{"compound": "ordered Zr0.5Ti0.5Ge", "space_group": "R-3m", "method": "LDA", "remark": "doubtful", "mean Fermi velocity [10⁵ m/s]": 3.783}
{"compound": "platinum dialuminide (PtAl2)", "space_group": "P-3m1", "method": "PBEsol", "remark": "doubtful", "mean Fermi velocity [10⁵ m/s]": 7.276}
{"compound": "AuNbCSn", "space_group": "P3m1", "system": "at p = 0.5 GPa", "method": "optB86b-vdW", "mean Fermi velocity [10⁵ m/s]": 3.070}
{"compound": "L21 AlFeCo2", "measured": "CoFe0.5Al0.5 (Pm-3m): ordered moment 2.68 μB (film, 10 nm, for Fe, 300 K, XMCD sum rules)", "method": "PBEsol", "mean Fermi velocity [10⁵ m/s]": 5.891, "largest spin moment on one atom [μB]": 2.683, "Drude plasma energy (mean over directions) [eV]": 5.319, "resistivity times mean free path, ρλ (mean over directions) [10⁻¹⁶ Ω m²]": 12.29}
{"compound": "SnGe", "space_group": "P63/mmc", "method": "LDA", "remark": "doubtful", "mean Fermi velocity [10⁵ m/s]": 10.30}
{"compound": "CeO", "space_group": "Fm-3m", "method": "PBE", "mean Fermi velocity [10⁵ m/s]": 1.316}
{"compound": "manganese monotelluride (MnTe)", "space_group": "P63/mmc", "system": "at p = 2 GPa", "measured": "MnTe (P63/mmc): ordered moment 4.62 μB (for Mn, at 2 K, by neutron diffraction, on a single crystal)", "method": "PBEsol", "mean Fermi velocity [10⁵ m/s]": 2.969, "largest spin moment on one atom [μB]": 3.352}
{"compound": "L12 Pd3La", "space_group": "Pm-3m", "system": "under biaxial strain of -1% in the (001) plane", "method": "PBE", "mean Fermi velocity [10⁵ m/s]": 7.292, "energy relative to the unstrained cell [meV/atom]": 2.078, "mean in-plane stress, positive in tension [GPa]": -1.762}